DFT results

When NbZr$_2$TiO$_8$ (space group C2/m) is calculated with PBEsol (remark: doubtful), the average DOS within approximately ±0.4 eV of the Fermi level is 0.336 states/eV per atom and the DOS spin polarization near E$_F$ is 37.30 %. We ran PET-OMAD-S (machine-learned potential) on TaRuAgAl (space group F$\bar{4}$3m) and found that its atomic volume is 15.4 Å^3/atom. We ran PBEsol on Nb$_2$Cd$_3$P$_4$ (space group P$\bar{4}$3m) and found that its atomic volume is 21.6 Å^3/atom. We ran PBEsol on CdHgZn2Te4 (space group R3m) (+1.5% biaxial strain in the (0001) plane) and found that its length of lattice vector a is 4.509 angstrom, its c is 43.24 angstrom, its calculated density is 6.244 g cm⁻³, its nearest-neighbor distance averaged over all atoms is 2.702 angstrom, its shortest center-to-vertex distance in the Cd coordination polyhedron is 2.791 angstrom and its maximum first-shell Cd–neighbour separation r$_{max}$ is 2.810 angstrom. When CdSc$_2$S$_4$ (space group Ama2) is calculated with HSE06, the calculated band gap E$_g$ is 2.85 eV. Experimentally, CdSc2S4 (spinel, Fd-3m) has a band gap of 2.3 eV. When GeSiO$_4$ (space group F$\bar{4}$3m) (on the lattice of HfSiO4) is calculated with PBE, the frequency of the lowest Γ-point optical mode (negative values denote imaginary frequencies) is 150.0 1/cm. When Ba$_3$Ti$_2$ZrO$_9$ (space group Cmmm) is calculated with revTPSS, the effective mass of electrons is 0.63 mₑ. When Na$_4$Mg$_2$SeS$_3$ (space group P1) is calculated with r2SCAN, the calculated band gap E$_g$ is 3.15 eV. We ran PBEsol on HfZrNb$_2$O$_8$ (space group Pmm2) (+1.5% biaxial strain in the (001) plane) (remark: doubtful: the average over energy may be far from the value at the Fermi level itself, and can even change the other way) and found that its average DOS within approximately ±0.4 eV of the Fermi level is 0.504 states/eV per atom. We ran PBEsol on ScInN2 (space group R-3m) and found that its calculated band gap E$_g$ is 0.97 eV. When tetragonal Sr$_2$MgWO$_6$ (-2% biaxial strain in the (001) plane) is calculated with PBEsol, the E$_{strained}$ − E$_{unstrained}$ is 7.989 meV atom⁻¹ and the mean in-plane stress σ$_∥$ (positive = tensile) is -5.271 GPa. When LiRuIn$_2$ (space group Fm$\bar{3}$m) (+3% biaxial strain in the (110) plane) is calculated with PBEsol, the atomic volume is 17.2 Å^3/atom. Experimentally, unstrained LiRuIn2 (Fm-3m) has a volume of 16.69 Å³/atom (diffraction). When Y$_2$PdInSn$_4$ (space group P4/mmm) is calculated with TPSS (remark: doubtful: it includes the strain energy of another functional's geometry), the ΔE$_f$ is -0.61 eV atom⁻¹. When CdZnSe$_2$ (space group P$\bar{4}$m2) is calculated with r2SCAN+D3(BJ), the relative total energy (P3m1 phase taken as zero) is -15.78 meV atom⁻¹. We ran PBEsol on SnGe$_2$SiO$_8$ (space group C2/m) and found that its atomic volume is 9.6 Å^3/atom. When SnSiGe$_2$ (space group Pmm2) is calculated with LDA, the atomic volume is 19.6 Å^3/atom. When Cd$_8$S$_7$Se (space group P3m1) (+4.5% uniaxial strain along [1-100], other dimensions held) is calculated with LDA, the calculated band gap E$_g$ is 0.44 eV. We ran r2SCAN+rVV10 on TiMoS$_4$ (space group Pm) (on the lattice of WMoS4) and found that its average DOS within approximately ±0.2 eV of the Fermi level is 0.481 states/eV per atom. We ran LDA (VWN) on ZrMoS4 (space group P-6m2) (remark: doubtful) and found that its average DOS within approximately ±0.2 eV of the Fermi level is 0.195 states/eV per atom. We ran revTPSS on WMoSi (space group P3m1) and found that its average DOS within approximately ±0.2 eV of the Fermi level is 0.775 states/eV per atom and its mean magnitude of the group velocity on the Fermi surface is 3.331 10⁵ m/s. We ran PBE on cubic perovskite KTaO$_3$ (+0.8% biaxial strain in the (001) plane) and found that its E$_{strained}$ − E$_{unstrained}$ is 2.310 meV atom⁻¹ and its mean in-plane stress σ$_∥$ (positive = tensile) is 3.534 GPa. We ran LDA on BiNbSe$_4$ (space group P$\bar{6}$m2) and found that its average DOS within approximately ±0.2 eV of the Fermi level is 0.853 states/eV per atom. We ran HSEsol on Cd$_6$Se$_5$Te (space group R3) and found that its calculated min. direct gap is 1.492 eV. We ran vdW-DF-cx on NiTlSb2 (space group P-4m2) and found that its atomic volume is 29.4 Å^3/atom. When rock-salt TiC is calculated with GFN1-xTB (tight binding), the atomic volume is 9.8 Å^3/atom. Measurements on TiC (Fm-3m) find a volume of 10.13 Å³/atom (diffraction). When Sc$_2$O$_3$ (space group R$\bar{3}$c) (at 4 GPa) is calculated with PBE, the calculated min. direct gap is 4.410 eV. Measurements on Sc2O3 (cubic, Ia-3) at ambient pressure find a band gap of 6.0 eV. We ran PET-OMat-S (machine-learned potential) on ScBi$_2$FeO$_6$ (space group R3) (-1% biaxial strain in the (0001) plane) and found that its E$_{strained}$ − E$_{unstrained}$ is 2.300 meV atom⁻¹ and its mean in-plane stress σ$_∥$ (positive = tensile) is -2.805 GPa. When Rb$_2$TaNbO$_6$ (space group Fm$\bar{3}$m) is calculated with HSE06, the calculated min. direct gap is 2.974 eV. When Bi$_2$Co$_4$O$_9$ (space group Pbam) is calculated with PBE+U, the largest on-site spin moment is 2.900 μ_B. When GeSi$_{13}$ (space group R3m) (-1% uniaxial strain along [1-100]) is calculated with PBE, the E$_{strained}$ − E$_{unstrained}$ is 1.003 meV atom⁻¹ and the uniaxial stress (tension positive) is -1.553 GPa. When In$_4$As$_3$P (space group P$\bar{4}$3m) is calculated with GFN1-xTB (tight binding), the shear modulus (VRH average) is 14.99 GPa, the VRH Young's modulus is 41.30 GPa, the elastic tensor component C$_{11}$ is 70.21 GPa, the elastic tensor component C$_{12}$ is 49.53 GPa, the elastic tensor component C$_{44}$ is 19.22 GPa and the Poisson's ratio ν$_H$ in the Hill approximation is 0.378. We ran PET-OMAD-S (machine-learned potential) on TiTa (space group Cmmm) and found that its ΔE$_f$ is 0.05 eV atom⁻¹.